{"compound": "tetragonal SrAl2ZrO6", "space_group": "P4/mmm", "method": "PBEsol", "mean electron effective mass [electron masses]": 0.60}
{"compound": "rock salt titanium mononitride", "space_group": "Fm-3m", "method": "r2SCAN", "density [g/cm³]": 5.392, "mean distance to the nearest neighbour [Å]": 2.120, "lattice constant a [Å]": 4.240, "mean distance from the Ti site to its 6 nearest neighbours [Å]": 2.120, "expt.": "density 5.39 g/cm³, a = 4.242 Å (fcc rocksalt, ceramic, X-ray diffraction)"}
{"compound": "MgMnTi2O6", "space_group": "R3", "method": "PBE+U", "largest spin moment on one atom [μB]": 4.580}
{"compound": "K3Re2OBr10", "space_group": "I4/mmm", "system": "-3% uniaxial strain along [001], other dimensions held", "method": "PBEsol", "net magnetic moment [μB per atom]": 0.19}